Computed values

osbornite (TiN), (110) biaxial strain, ε∥ = +1%, ε⊥ = 0
functional: DFT-PBEsol
intrinsic resistivity at 300 K: 16 μΩ-cm
experimental value: unstrained TiN (rock-salt, Fm-3m): resistivity 25 μΩ cm

NbTiCN in No. 109
functional: DFT-r2SCAN
intrinsic resistivity at 300 K: 24 μΩ-cm

C15 Zn2Hf, (001) biaxial strain, ε∥ = +1.6%, ε⊥ = 0
functional: DFT-PBEsol
intrinsic resistivity at 300 K: 74 μΩ-cm

fluorite-type LaH2 in No. 225, P = 10 GPa
functional: DFT-PBEsol
intrinsic resistivity at 300 K: 15 μΩ-cm
experimental value: LaH2 (Fm-3m) at ambient pressure: resistivity 30 μΩ cm (295 K)

PtIn2 intermetallic in No. 225
functional: DFT-r2SCAN
intrinsic resistivity at 300 K: 6 μΩ-cm

C15 Pt2Ca in No. 227
functional: DFT-PBEsol
intrinsic resistivity at 300 K: 26 μΩ-cm

AgAl3 in I4/mmm
functional: DFT-PBEsol
intrinsic resistivity at 300 K: 6 μΩ-cm

face-centered cubic K
functional: DFT-PBEsol
intrinsic resistivity at 300 K: 5 μΩ-cm
experimental value: K (Im-3m): resistivity 6.15 μΩ cm (DC)

zirconium titanium nitride ZrTiN2 in No. 123, (1,1) superlattice
functional: DFT-r2SCAN
intrinsic resistivity at 300 K: 26 μΩ-cm

hcp Zn in No. 194
functional: DFT-PBEsol
intrinsic resistivity at 300 K: 5 μΩ-cm
experimental value: resistivity 5.92 μΩ cm (hcp, 293 K)

rock-salt TaC in No. 225, -1.6% isotropic strain within the (001) plane
functional: DFT-PBEsol
intrinsic resistivity at 300 K: 13 μΩ-cm
experimental value: unstrained TaC (NaCl type, Fm-3m): resistivity 30 μΩ cm

VNbCN in No. 156
functional: DFT-r2SCAN
intrinsic resistivity at 300 K: 34 μΩ-cm

rock-salt LaS in Fm-3m
functional: DFT-r2SCAN
intrinsic resistivity at 300 K: 18 μΩ-cm
experimental value: resistivity 25 μΩ cm (295 K)

Ta in Im-3m, -1.5% biaxial strain in the (001) plane
functional: DFT-r2SCAN
intrinsic resistivity at 300 K: 14 μΩ-cm
experimental value: unstrained Ta (Im-3m): resistivity 12.45 μΩ cm (293 K)

TiWN2 in P-6m2
functional: DFT-PBEsol
remark: doubtful
intrinsic resistivity at 300 K: 30 μΩ-cm

B2 RuSi
functional: DFT-r2SCAN
intrinsic resistivity at 300 K: 5 μΩ-cm

ZrTi3N4 in Cmmm
functional: DFT-PBEsol
intrinsic resistivity at 300 K: 17 μΩ-cm

Na in No. 194
functional: DFT-PBEsol
intrinsic resistivity at 300 K: 4 μΩ-cm
experimental value: Na (Im-3m): resistivity 4.2 μΩ cm (273 K, printed as conductivity)

hafnium tantalum silicide HfTaSi in No. 46
functional: DFT-r2SCAN
intrinsic resistivity at 300 K: 28 μΩ-cm

CaCu5-type Cu5Y
functional: DFT-r2SCAN
intrinsic resistivity at 300 K: 9 μΩ-cm

SiTaC2 in No. 166
functional: DFT-PBEsol
intrinsic resistivity at 300 K: 17 μΩ-cm

tetragonal YC2 in No. 139, [001] axis strained uniaxially by -1%
functional: DFT-r2SCAN
intrinsic resistivity at 300 K: 14 μΩ-cm
experimental value: unstrained YC2 (CaC2 type, I4/mmm): resistivity 30 μΩ cm (polycrystal, 293 K, hot-pressed, 3-20% porosity)

AuAg2In intermetallic in No. 187
functional: DFT-PBEsol
intrinsic resistivity at 300 K: 7 μΩ-cm

rock-salt TiC in Fm-3m
functional: DFT-r2SCAN
intrinsic resistivity at 300 K: 12 μΩ-cm
experimental value: resistivity 68 μΩ cm (295 K, handbook value)

C15 ZrMo2 in Fd-3m, at 2.5 GPa
functional: DFT-r2SCAN
intrinsic resistivity at 300 K: 13 μΩ-cm

AgAl intermetallic in No. 164
functional: DFT-PBEsol
intrinsic resistivity at 300 K: 8 μΩ-cm

C54 TiSi2, P = 2 GPa
functional: DFT-PBEsol
intrinsic resistivity at 300 K: 10 μΩ-cm
experimental value: TiSi2 (Fddd): resistivity 17 μΩ cm (silicide on bulk Si)

L12 ZrIr3 in Pm-3m
functional: DFT-r2SCAN
intrinsic resistivity at 300 K: 9 μΩ-cm

TiAgGa2 intermetallic in No. 187
functional: DFT-r2SCAN
intrinsic resistivity at 300 K: 35 μΩ-cm

body-centered cubic Mo, P = 10 GPa
functional: DFT-r2SCAN
intrinsic resistivity at 300 K: 5 μΩ-cm
experimental value: Mo (bcc, Im-3m) at ambient pressure: resistivity 5.2 μΩ cm (273 K)

rock-salt ScAs in No. 225, -2% isotropic strain within the (001) plane
functional: DFT-r2SCAN
intrinsic resistivity at 300 K: 15 μΩ-cm
experimental value: unstrained ScAs (Fm-3m): resistivity 219 μΩ cm (powder, 300 K, four-lead)

RuIrCuPt intermetallic in No. 99
functional: DFT-PBEsol
intrinsic resistivity at 300 K: 7 μΩ-cm